First-principles data

Formula, Space group, Case, Method, Remark, Theoretical band gap [eV], observed
Sr₄MgTe₅, "I4/mmm, no. 139", -, HSE06, -, 2.23, -
RuIrO₄, "Cmmm, no. 65", -, r²SCAN, -, 0.00, -
La₄CuO₇, "C2/m, no. 12", "ε_[100] = -0.8%, uniaxial", r²SCAN, -, 0.00, -
C₃H₉ClSi, "P2₁/m, no. 11", +1% (100) biaxial strain, HSE12s, -, 7.30, -
ScPb2TaO6, P4/mbm, -, DD-r²SCANH, -, 3.16, -
Mg2LaTaO6, R-3, +3% uniaxial strain along [11-20], HSE06, -, 5.69, -
TiMoCo, "Imm2, no. 44", in the WMoCo lattice, r²SCAN, -, 0.00, -
MgZnO₂, "P3m1, no. 156", -, HSE06@PBE, -, 3.58, "MgZnO2 (alloy, P63mc): band gap = 4.5 eV (film)"
TiWNi₂Si₂, "P2₁/m, no. 11", -, LDA, -, 0.00, -
CdI2-type ZrTe₂, -, "ε_[11̄00] = +1.6%, uniaxial", rev-vdW-DF2, -, 0.00, -
cubic CaVO₃, "Pm3̄m, no. 221", -, PBEsol+DMFT, -, 0.00, -
TiCl₂, "Fmm2, no. 42", +1% (010) biaxial strain, HSE06+D3, -, 1.33, -
Cu₂ZnSnS₃Se, "Cc, no. 9", +3% (001) biaxial strain, HSE06, -, 0.00, -
In3GaP3Sb, Amm2, -, HSE06, -, 0.84, -
MgZn₂Hg₂Te₅, "Cm, no. 8", -, HSE06, -, 1.31, -
alpha-O, -, C2/c symmetry prior to optimization, HSE06+D3(BJ), -, 4.67, -
Cd₅BeS₃Te₃, "Cm, no. 8", -, GLLB-SC, -, 1.59, -
MoAg₄, "I4/mmm, no. 139", in the MoPt₄ lattice, PBEsol+D3(BJ)-ATM, -, 0.00, -
PbCd₂SeTe₂, "P3m1, no. 156", pressurized to 2 GPa, TPSSh, -, 1.11, -
GeSi₇, "Cm, no. 8", -0.8% (010) biaxial strain, r²SCAN, -, 0.65, -
WTe2, P-6m2, "-1.5% biaxial strain in the (0001) plane, other dimensions held", HSE06, -, 1.33, "WTe2 (1T' monolayer, Pmn21): band gap = 0.06 eV (monolayer, film, doped, ARPES)"
Ti₃PtS₈, "R3̄m, no. 166", +3% (0001) biaxial strain, evGW@r²SCAN, -, 1.48, -
C14H8Se2, P21/c, -, HSE06+D3(BJ), -, 3.13, -
K₃SeF, "Pm3̄m, no. 221", -, HSE06@PBE, -, 3.25, -
Ag₂AuGa₄, "C2/m, no. 12", -, HSE06, -, 0.00, -
UAuCu₄, "F4̄3m, no. 216", "ε_[001] = +1.6%, uniaxial", HSE06, not the ground state, 0.00, "unstrained UAuCu4 (AuBe5 type, F-43m): band gap = 0 eV (a metal, no gap)"
C₄S₆, "P2₁/c, no. 14", "-3% biaxial strain parallel to (010), zero out-of-plane strain", DD-RSH-CAM, -, 3.11, -
RbLiCuAs, "P2₁/m, no. 11", +3% (001) biaxial strain, GLLB-SC, -, 1.70, -
ScNiO₃, "Pnma, no. 62", AFM stacking of FM (110) layers, PBEsol, -, 0.00, -
Sr₂Ca₂MgCdP₄, "Cm, no. 8", +2% axial strain along [100] at fixed cross-section, GW (G0W0 from HSE06), -, 2.24, -
In₅Ga₂As₇, "R3m, no. 160", -, PBEsol, -, 0.00, -
Ni₂TlSe₂, "I4/mmm, no. 139", -, AM05, -, 0.00, "band gap = 0 eV (a metal, no gap)"